Compound, Space group, expt., Functional, Result
BaZn₂GeSi, I4mm, -, HSE06, density of states within about 0.4 eV of the Fermi level 0.140 states/eV per atom
delta1-molybdenum mononitride, -, MoN (P63mc): volume = 10.01 Å³/atom (diffraction), PET-OMAD-S (machine-learned potential), volume 9.9 Å³ per atom